{"compound": "Y3Rh2PdSn3", "space_group": "P-62m", "method": "DFT-r2SCAN", "bare intraband plasma frequency ħω_p [eV]": 3.51, "minimum principal-axis bare plasma energy ħω_p,min [eV]": 2.59, "lowest plasmon energy [eV]": 14.17, "α_s (opaque sample) [%]": 48, "light transmittance τ_v of a 10 nm layer [%]": 25, "hyperbolic bandwidth [eV]": 0.00}
{"compound": "NiPS3", "space_group": "C2/m", "method": "GW (G0W0@r²SCAN)", "calculated smallest direct gap [eV]": 2.37, "bandgap calculated with spin–orbit coupling (SOC) [eV]": 2.33, "quasiparticle weight at the valence band maximum": 0.73, "CBM quasiparticle weight Z": 0.66, "measured": "band gap 1.8 eV (monoclinic layered, single crystal, spectroscopic ellipsometry)"}